Calculated properties

## Y6WO12 [R-3]
DFT (PBEsol) results
computed band gap: 3.08 eV

## NaCaSeCl [R3m], on the lattice of NaSrSeCl
DFT (PBEsol) results
computed band gap: 2.62 eV

## DyIrSi3 [I4mm]
PBEsol+U results
computed band gap: 0.00 eV

## Zn5S4Te [P3m1], -1% uniaxial strain along [1-100]
HSE06 hybrid DFT results
computed band gap: 1.03 eV

## NbCrCo [Imma]
BEEF-vdW results
computed band gap: 0.00 eV

## BiSb3S4Se2 [Cm]
r²SCAN+D3(BJ) results
computed band gap: 0.61 eV

## Sr2RuRhFe2Si4 [C222]
DFT-LDA results
computed band gap: 0.00 eV

## Al3BAs3Sb [P3m1]
DFT-LDA results
computed band gap: 0.00 eV

## MgPt2Ni [Cmmm], +2.25% shear strain between [010] and [100]
DFT (PBEsol) results
computed band gap: 0.00 eV

## α-Bi2SeO5, +4.5% biaxial strain in the (001) plane
r²SCAN+D3(BJ) results
computed band gap: 3.45 eV

## dolomite-type BaB2SnO6, -1% biaxial strain in the (0001) plane
DFT (PBEsol) results
computed band gap: 3.84 eV

## Ge5Si3 [Cm], +1% biaxial strain in the (010) plane
HSE06 hybrid DFT results
computed band gap: 1.02 eV

## BaMgSeS [Pmm2]
DD-r²SCANH results
computed band gap: 3.70 eV

## NaSnH [P21/m]
rSCAN results
remark: doubtful: the gap is so narrow that the bands may be crossed or inverted
computed band gap: 0.12 eV

## stannite Cu2HgSiTe4
DFT-LDA results
remark: doubtful: the gap is so narrow that the bands may be crossed or inverted
computed band gap: 0.02 eV

## LaAlTa2O8 [Cmmm]
HSE06 hybrid DFT results
computed band gap: 4.23 eV

## Ir [Cmcm]
TM results
computed band gap: 0.00 eV
observed: Ir (Fm-3m): band gap = 0 eV (a metal, no gap)

## VGa [Cmcm], -1.5% biaxial strain in the (001) plane
r²SCAN+SOC results
computed band gap: 0.00 eV
observed: unstrained VGa (phase not stated): band gap = 0 eV (a metal, no gap)

## rutile SnO2 [P42/mnm]
HSEsol results
computed band gap: 2.67 eV
observed: band gap = 3.6 eV (n-type)

## Y4Hg3Zn [P4/mmm], at 8 GPa
HISS results
computed band gap: 0.00 eV

## LuMoN3 [Cmcm], on the lattice of BiMoN3
HSE06 hybrid DFT results
computed band gap: 1.29 eV

## Ti4Al3 [P6/mmm]
rMS-RPBEl results
computed band gap: 0.00 eV

## AgAl2Se3I [Cm]
DFT (PBEsol) results
computed band gap: 1.26 eV

## InAl5P3Bi3 [P3m1]
HSE06 hybrid DFT results
computed band gap: 0.00 eV

## Zr3TeSe5 [P31m]
HSE06+D3(BJ) results
computed band gap: 0.35 eV

## CdI2-type HfS2, +1.5% uniaxial strain along [11-20], other dimensions held
r²SCANh results
computed band gap: 1.94 eV
observed: unstrained HfS2 (P-3m1): band gap = 2.0 eV (indirect)

## WAl [I41/amd]
AM05 results
computed band gap: 0.00 eV

## Rh2Sn3Pb [Fmm2], at 6 GPa
DFT (PBEsol) results
computed band gap: 0.00 eV

## Ca2PbBr6 [C2/m]
DFT-LDA results
computed band gap: 3.18 eV

## Hf6TeSe3 [Amm2], on the lattice of Ti6TeSe3
SCAN results
computed band gap: 0.00 eV

## In2Bi2Se5 [P-3m1], -3% biaxial strain in the (0001) plane
HSE06+D3(BJ) results
computed band gap: 0.00 eV

## V2MoO8 [Cmm2], +2% uniaxial strain along [001], other dimensions held
CAM-B3LYP results
computed band gap: 5.28 eV